| formula | space group | system | theory | average volume per atom [Å³ per atom] | measured |
|---|---|---|---|---|---|
| K5AgS3 | P-62m | +1% biaxial strain in the (0001) plane | PET-OMat-S (machine-learned potential) | 34.5 | - |
| PbSi5C6 | P3m1 | - | PBEsol | 11.5 | - |
| γ-Si3N4 | Fd-3m | - | PBE | 8.4 | Si3N4 (P63/m): volume = 10.39 Å³/atom (150 K, diffraction) |
| TlGaSeTe | Fmmm, #69 | +1.6% [100] uniaxial strain | PBEsol | 27.7 | - |
| CsCu2Br3 | Cmcm, #63 | - | PBEsol | 28.9 | volume = 29.52 Å³/atom (diffraction) |
| CaLu2ZrCu4 | R-3m, #166 | - | MACE-MPA-0 (machine-learned potential) | 19.8 | - |
| In2GaAlP4 | P1 | P1 order with 50% unlike pairs | SevenNet-l3i5+D3(BJ) (machine-learned potential) | 22.8 | - |
| alpha-cristobalite GeO2 | P41212, #92 | - | SCAN | 14.4 | GeO2 (P42/mnm): volume = 9.26 Å³/atom (diffraction) |
| rock-salt HfN | Fm-3m | - | LDA | 11.1 | volume = 11.53 Å³/atom (diffraction) |
| ZrNbCN | P4mm, #99 | - | PET-OMAD-S (machine-learned potential) | 11.5 | - |
| Pt2NiGe2 | Amm2, #38 | +1% [100] uniaxial strain | MACE-MPA-0 (machine-learned potential) | 15.4 | - |
| GeSi5N8 | I-4 | +4.5% biaxial strain in the (100) plane | PET-OMat-S (machine-learned potential) | 10.5 | - |